compound	symmetry	system	theory	remark	result	experimental value
InGaO3	R3c	+3% biaxial strain in the (11-20) plane	PET-MAD-S 1.6+D3(BJ) (machine-learned potential)	-	energy relative to the unstrained structure 17.45 meV per atom; average in-plane normal stress (+ tensile, − compressive) 7.980 GPa	-
NiRuGe4	R-3m, #166	-	MACE-MPA-0 (machine-learned potential)	-	C44 26.20 GPa	-
NaCl-type SnS	-	-	DFT (PBEsol)	-	mean atomic volume 24 A^3/atom	volume 24.39 Å³/atom (diffraction)
NbTa5C3	Cm, #8	-	optB88-vdW	doubtful: it includes the strain energy of another functional's geometry	heat of formation -0.6 eV per atom	-
SnTlZn2Ti12	P-6m2, #187	-	DFT (PBE)	-	density of states within about 0.4 eV of the Fermi energy 1.149 states/eV per atom	-
H2TeO3	P1, #1	at 5 GPa	PBEsol+D3	-	electron effective mass m* 0.70 m₀	-
ordered Hf0.25Ti0.75Si2	Amm2, #38	-3% biaxial strain in the (100) plane	DFT (PBEsol)	-	mean atomic volume 14 A^3/atom	-
InZr2C MAX phase	-	+2% biaxial strain in the (0001) plane, other dimensions held	DFT (PBEsol)	-	energy relative to the unstrained structure 13.97 meV per atom; average in-plane normal stress (+ tensile, − compressive) 6.132 GPa	-
InGaAlSb3	Imm2	+1% biaxial strain in the (100) plane	B3LYP	-	computed smallest valence-to-conduction band gap at the same k-point 1.045 eV	-
VWS2Se2	P-6m2, #187	-	PBE+D3(BJ)	-	mean atomic volume 18 A^3/atom	-
Bi2ScAlO6	P4/mmm	-	DFT (PBEsol)	-	electron effective mass m* 0.16 m₀	-
Zn2Hg3Se2Te3	R3m, #160	+2.4% uniaxial strain along [11-20], other dimensions held	DFT-LDA	doubtful: the gap is so narrow that the bands may be crossed or inverted	computed E_gap 0.0 eV	-